{"formula": "cubic perovskite PbSnO₃", "measured": "PbSnO3 (Fd-3m): band gap 2.8 eV (powder, UV-vis diffuse reflectance)", "xc": "GW (G0W0 from PBE)", "calculated minimum vertical band gap [eV]": 3.142}